Calculated properties

TiSe2 (Pbcn), -2.4% biaxial strain in the (001) plane by GFN1-xTB (tight binding) (remark: doubtful: it relaxed to a cell whose proportions differ from the given one's by over 8%) -> calculated band gap 0.0 eV; vs expt.: unstrained TiSe2 (P-3m1): band gap 0.07 eV
Li2Tl2STe3 (C2), +0.5% biaxial strain in the (001) plane by DFT-HSE06 -> lattice constant a 13.92 Å, lattice constant b 6.421 Å, lattice constant c 6.202 Å, density 5.557 g/cm³, mean distance to the nearest neighbour 2.600 Å, shortest distance from Tl to its first shell of neighbours 2.595 Å
ordered MoGe0.5Si1.5 (Amm2) by DFT-PBEsol -> lowest optical phonon at the zone centre (negative if imaginary) 175.8 cm⁻¹, electron-phonon coupling constant λ 0.097, electrons' mean free path at 300 K 32.18 nm
BaO2 (Cmcm) by PBE0-1/3 (remark: doubtful: the cell may not be fully relaxed) -> volume 20 Å³/atom; vs expt.: BaO2 (I4/mmm): volume 16.33 Å³/atom (diffraction)
CuInO2 (C2/m) by DFT-PBEsol (remark: doubtful: it relaxed to a cell whose proportions differ from the given one's by over 8%) -> elastic constant C44 17.81 GPa, Poisson's ratio (Hill average) 0.374, longitudinal speed of sound in a polycrystal 5.361 km/s, transverse speed of sound in a polycrystal 2.403 km/s, elastic Debye temperature 337.4 K
1T-TaS2 (P-3m1) by DFT (LDA) -> density of states within about 0.2 eV of the Fermi level 0.452 states/eV per atom, mean Fermi velocity 5.758 10⁵ m/s
GeC (Ama2) by DFT-PBEsol -> volume 16 Å³/atom
zinc-blende BeSe (F-43m), at 10 GPa by DFT-r2SCAN -> mean electronic relative permittivity 5.717, long-wavelength refractive index (mean over directions) 2.391, birefringence (extraordinary less ordinary index) 0.000; vs expt.: BeSe (F-43m) at ambient pressure: electronic permittivity 6.1
TiMnPt2 (I4/mmm) by PBEsol+DMFT -> largest lasting moment of a d shell in the paramagnet 3.576 μB, largest instantaneous moment of a d shell 3.727 μB
Ni2TaAl3 (Cmmm) by DFT-PBEsol (remark: without LO-TO splitting) -> highest zone-center phonon frequency 397 cm-1
ordered MgSn0.5Ge0.5As0.5P1.5 (P1) by DFT-r2SCAN -> hole mass (harmonic mean over directions) 0.306 m_e, highest zone-centre vibration of the computed cell 373.9 cm⁻¹, energy of mixing from Mg2SnGeP4 and Mg2SnGeAs4 in the I-4 structure 2.111 meV/atom
TiMo2Ru3 (P4/mmm), on the lattice of TiTa2Ru3 by DFT-PBEsol -> lowest optical phonon at the zone centre (negative if imaginary) -85.78 cm⁻¹
Mg2Se3O (P21), on the lattice of Mg2S3O by DD-PBE0 -> calculated band gap 1.7 eV
Li2YScSe3S (Pm) by EV93 (remark: doubtful) -> mean electron effective mass 0.60 m_e
Rb2BaThS4 (P2/m) by DFT-r2SCAN -> volume 32 Å³/atom
MoW5 (C2/m) by vdW-DF-cx -> calculated band gap 0.0 eV